With SevenNet-0 (machine-learned potential), we obtain for intermetallic VWCu2 [No. 65] (remark: without LO-TO splitting) a top zone-centre optical mode of 249 cm^-1.

Calculations on LaPbSbO6 [P312] with r²SCAN (remark: without LO-TO splitting) yield a top zone-centre optical mode of 658 cm^-1.

Calculations on ScIn2Al [P4/mmm] with r²SCAN (remark: without LO-TO splitting) yield a top zone-centre optical mode of 245 cm^-1.

With SevenNet-0 (machine-learned potential), we obtain for NaLiO2 [P63/mmc] (remark: without LO-TO splitting) a top zone-centre optical mode of 765 cm^-1.

Calculations on intermetallic LaY2Ga [No. 25] with r²SCAN (remark: doubtful: it relaxed to a cell whose proportions differ from the given one's by over 8%; without LO-TO splitting) yield a top zone-centre optical mode of 154 cm^-1.

With MACE-MPA-0 (machine-learned potential), we obtain for BaInGaTe4 [P-42m] (remark: without LO-TO splitting) a top zone-centre optical mode of 196 cm^-1.

With HSE06, we obtain for PtMn [Pm-3m] (remark: not the ground state; without LO-TO splitting) a top zone-centre optical mode of 207 cm^-1.

Calculations on AgCsPo [No. 129] with LDA (remark: without LO-TO splitting) yield a top zone-centre optical mode of 101 cm^-1.

Calculations on half-Heusler AsIrTi with GGA-PBEsol (remark: without LO-TO splitting) yield a top zone-centre optical mode of 256 cm^-1.

With PET-OMat-S (machine-learned potential), we obtain for WPd3 [I4/mmm] (on the lattice of NbPd3) (remark: without LO-TO splitting) a top zone-centre optical mode of 190 cm^-1.

Calculations on B4Ga3P7 [No. 119] (pressure: 1.5 GPa) with r²SCAN (remark: without LO-TO splitting) yield a top zone-centre optical mode of 726 cm^-1.

With r²SCAN, we obtain for ordered In0.4Al0.6As0.6P0.4 [No. 44] (pressure: 4 GPa) (remark: without LO-TO splitting) a top zone-centre optical mode of 439 cm^-1.

Calculations on Ba2Sc2O5 [P4/mmm] (at 9 GPa) with GGA-PBEsol (remark: without LO-TO splitting) yield a top zone-centre optical mode of 800 cm^-1.

With r²SCAN, we obtain for orthorhombic NiGe [Pnma] (remark: without LO-TO splitting) a top zone-centre optical mode of 279 cm^-1.

Calculations on 2H-CSi ([11-20], [1-100] shear strain component = +3.6%) with r²SCAN (remark: without LO-TO splitting) yield a top zone-centre optical mode of 848 cm^-1. Experimentally, unstrained CSi (3-layer polytype, F-43m) has a highest zone-centre phonon of 795 cm⁻¹ (Raman).

With PET-MAD-S 1.6 (machine-learned potential), we obtain for calcium lead sulfide (Ca2PbS3) [No. 164] (remark: without LO-TO splitting) a top zone-centre optical mode of 312 cm^-1.

Calculations on L10 AuCu (uniaxial strain ∥ [110]: -1%) with r²SCAN (remark: without LO-TO splitting) yield a top zone-centre optical mode of 194 cm^-1.

With r²SCAN, we obtain for cadmium magnesium zinc sulfide (Cd2MgZn3S6) [No. 1] (remark: without LO-TO splitting) a top zone-centre optical mode of 366 cm^-1.

With GGA-PBEsol, we obtain for silver zinc indium selenide (AgZn2InSe4) [No. 121] ((001) in-plane biaxial strain of -4.5%) (remark: without LO-TO splitting) a top zone-centre optical mode of 227 cm^-1.

Calculations on yttrium cobalt germanide (YCo2Ge2) [No. 139] with AM05 (remark: without LO-TO splitting) yield a top zone-centre optical mode of 298 cm^-1.

Calculations on lanthanum aluminum oxide (La3AlO) [No. 221] with GGA-PBEsol (remark: without LO-TO splitting) yield a top zone-centre optical mode of 374 cm^-1.

With PET-MAD-S 1.6+D3(BJ) (machine-learned potential), we obtain for ordered In0.6Ga0.4As0.4Sb0.6 [No. 160] (remark: without LO-TO splitting) a top zone-centre optical mode of 249 cm^-1.

Calculations on intermetallic SrNiZnAl2 [No. 107] with HSE06 (remark: without LO-TO splitting) yield a top zone-centre optical mode of 285 cm^-1.

With GGA-PBEsol, we obtain for As3Ga5InN3 [No. 156] (remark: without LO-TO splitting) a top zone-centre optical mode of 572 cm^-1.